First-principles data

## w-BN (P63mc), +0.75% biaxial strain in the (0001) plane
GW (G0W0@PBE) results
calculated smallest direct gap: 10.06 eV
measured: BN (hexagonal (layered), P63/mmc): smallest direct gap = 6.42 eV (film, 300 K, photocurrent excitation spectroscopy)

## Cr<sub>2</sub>NbMoN<sub>4</sub> (P3m1), (0001) biaxial strain, ε = +1%
PBEsol results
strain normal to the (0001) plane: -0.477 %

## ZnGeCl6, sheet
PBE results
ionization energy: 7.75 eV

## InGa3Al2P2As4 (P1), +1% uniaxial strain along [100]
GFN1-xTB (tight binding) results
volume: 23.1 Å³/atom

## zinc monoselenide (ZnSe) (P6<sub>3</sub>/mmc)
SevenNet-l3i5 (machine-learned potential) results
energy relative to the zinc blende structure: 307.6 meV/atom

## Si<sub>2</sub>CO<sub>6</sub> (C222)
LDA results
calculated band gap: 7.38 eV

## TaNb<sub>3</sub>S<sub>4</sub>Se<sub>4</sub> (P3m1)
PBE+D3(BJ) results
lattice constant a: 3.365 Å
lattice constant c: 24.46 Å
density: 6.258 g/cm³
mean distance to the nearest neighbour: 2.519 Å

## TiMoRu2 (P4/mmm), +1% uniaxial strain along [001]
PBE results
lattice constant a: 2.979 Å
lattice constant c: 6.652 Å
density: 9.732 g/cm³
mean distance to the nearest neighbour: 2.651 Å
shortest distance from Mo to its first shell of neighbours: 2.754 Å
longest distance from Mo to its first shell of neighbours: 3.326 Å

## Y<sub>2</sub>ScInN<sub>4</sub> (Cm), (001) biaxial strain, ε = -1%
r²SCAN results
remark: without LO-TO splitting
highest zone-center phonon frequency: 607 cm-1

## TiMoS<sub>4</sub> (P-6m2), (0001) biaxial strain, ε = -4.5%
GFN1-xTB (tight binding) results
remark: doubtful: it relaxed to a cell whose proportions differ from the given one's by over 8%
volume: 16.3 Å³/atom

## InGa3Se2S2 (P3m1), at 1.5 GPa
PBE+D3(BJ) results
lattice constant a: 3.715 Å
lattice constant c: 15.52 Å
density: 4.889 g/cm³
mean distance to the nearest neighbour: 2.441 Å
shortest distance from In to its first shell of neighbours: 2.493 Å
longest distance from In to its first shell of neighbours: 2.602 Å

## Cd2Sn2S3Te (P3m1)
PET-OMat-S (machine-learned potential) results
formation energy: -0.37 eV/atom

## fcc palladium, pressure: 4.5 GPa
MEAM (force field) results
volume: 14.4 Å³/atom
measured: Pd (Fm-3m) at ambient pressure: volume = 14.75 Å³/atom (diffraction)

## BeLa2Sb2Te (P-6m2), at 1.5 GPa
rev-vdW-DF2 results
hole mass (harmonic mean over directions): 0.423 m_e

## SrCaAsBr (P4/mmm)
WC results
lowest optical phonon at the zone centre (negative if imaginary): 49.51 cm⁻¹

## CsBa<sub>2</sub>PI<sub>2</sub> (P-6m2)
GW (G0W0@LDA) results
calculated band gap: 2.04 eV

## LuZn<sub>3</sub>PAs<sub>2</sub> (P-6m2)
PET-MAD-S 1.6 (machine-learned potential) results
elastic constant C11: 91.66 GPa
elastic constant C12: 58.91 GPa
elastic constant C13: 10.14 GPa
elastic constant C33: 179.3 GPa
elastic constant C44: -14.64 GPa

## MnPS3 (C2/m), +2.25% uniaxial strain along [010]
rev-vdW-DF2 results
largest spin moment on one atom: 4.167 μB
energy relative to the unstrained cell: 2.476 meV/atom
uniaxial stress, positive in tension: 1.857 GPa
measured: unstrained MnPS3 (monoclinic layered, antiferromagnetic, C2/m): ordered moment = 4.43 μB (for Mn, neutron powder diffraction)

## α-ScHO2 (Pnma)
MACE-MPA-0 (machine-learned potential) results
formation energy: -2.78 eV/atom
measured: ScHO2 (orthorhombic): formation enthalpy = -1093.3 kJ/mol (298 K)

## hcp elemental ruthenium (P6<sub>3</sub>/mmc), (0001) biaxial strain, ε = +1%
LDA results
calculated band gap: 0.00 eV
measured: unstrained Ru (hexagonal, P63/mmc): band gap = 0 eV (a metal, no gap)

## CdZn<sub>6</sub>O<sub>7</sub> (R3m)
PBEsol results
volume: 12.3 Å³/atom

## HfZrO4 (P-4m2), at 16 GPa
GW (G0W0@PBE) results
calculated band gap: 5.82 eV

## CsPbI<sub>2</sub>Br perovskite (P4/mmm)
PBEsol results
volume: 46.1 Å³/atom
measured: CsPbI2Br (P21/m): volume = 48.16 Å³/atom (295 K, diffraction)

## wurtzite gallium monophosphide
PBE results
remark: doubtful
mean electronic relative permittivity: 10.32
measured: GaP (F-43m): electronic permittivity = 9.075 (single crystal)

## nickel(II) stannate (NiSnO<sub>3</sub>) (R-3)
PBE+U results
lattice constant a: 5.314 Å
lattice constant c: 14.16 Å

## anatase (titanium(IV) oxide), pressure: 4.5 GPa
MACE-MPA-0 (machine-learned potential) results
enthalpy relative to the Fd-3m structure: -400.9 meV/atom

## cubic perovskite caesium calcium chloride (Pm-3m), (110) biaxial strain, ε<sub>∥</sub> = +3%, ε<sub>⊥</sub> = 0
LDA results
lowest optical phonon at the zone centre (negative if imaginary): 31.90 cm⁻¹

## Ga2B2N3As (Pmm2), at 6 GPa
rev-vdW-DF2 results
mean electron effective mass: 0.43 m_e

## KLaCr<sub>2</sub>O<sub>6</sub> (P4/mmm)
r²SCAN results
density of states within about 0.2 eV of the Fermi level: 0.392 states/eV per atom
largest spin moment on one atom: 1.685 μB

## Pb<sub>2</sub>ZrGeN<sub>4</sub> (Cm), (100) biaxial strain, ε = -1%
LDA results
hole mass (harmonic mean over directions): 0.665 m_e
energy relative to the unstrained cell: 1.634 meV/atom
mean in-plane stress, positive in tension: -1.687 GPa

## Ga<sub>4</sub>AlPSb<sub>4</sub> (Cm)
LDA results
formation energy: -0.16 eV/atom

## molybdenum mononitride (MoN) (P6<sub>3</sub>/mmc)
vdW-DF-cx results
density of states at the Fermi level: 0.364 states/eV per atom